## trigonal SrGdPt₂As₂ (P-3m1)
r²SCAN results
V/N: 22.2 Å³/atom

## trigonal CaY₂C (P-3m1), spin-unpolarized
r²SCAN results
V/N: 27.2 Å³/atom

## Ca2Ni3Sn (P63/mmc)
r²SCAN results
V/N: 17.5 Å³/atom

## V2Ni7Ge (C2/m)
r²SCAN results
V/N: 11.1 Å³/atom

## orthorhombic BaNiO₂ (Cmcm)
r²SCAN results
V/N: 15.7 Å³/atom
expt.: volume = 15.58 Å³/atom (diffraction)

## WO3 (Pnma)
r2SCAN+rVV10 results
V/N: 12.2 Å³/atom
expt.: WO3 (P21/c): volume = 13.22 Å³/atom (diffraction)

## hexagonal lithium peroxide (P6₃/mmc)
GGA-PBE results
V/N: 8.3 Å³/atom
expt.: volume = 8.37 Å³/atom (diffraction)

## rhombohedral La₃SbSe₃ (R3c)
r2SCAN+rVV10 results
V/N: 28.1 Å³/atom

## cubic U₄PdGa₁₂ (Im-3m)
r²SCAN results
V/N: 18.8 Å³/atom

## cubic lithium barium hydride (LiBaH₃) (Pm-3m)
r²SCAN results
V/N: 12.8 Å³/atom

## tetragonal W₂NiB₂ (I4/mmm)
r²SCAN results
V/N: 11.3 Å³/atom

## orthorhombic V₃Cr₂IrSi₂ (Pmm2)
r²SCAN results
V/N: 12.6 Å³/atom

## Co2F7 (C2221)
r2SCAN+U results
V/N: 11.8 Å³/atom

## tetragonal Li₃Mn₂SnAs (P4mm)
r²SCAN results
V/N: 17.7 Å³/atom

## IrSiAs (Pmn21)
r2SCAN+rVV10 results
V/N: 16.2 Å³/atom

## cesium hexaiodostannate(IV) double perovskite
r²SCAN results
V/N: 46.1 Å³/atom
expt.: volume = 43.67 Å³/atom (293 K, diffraction)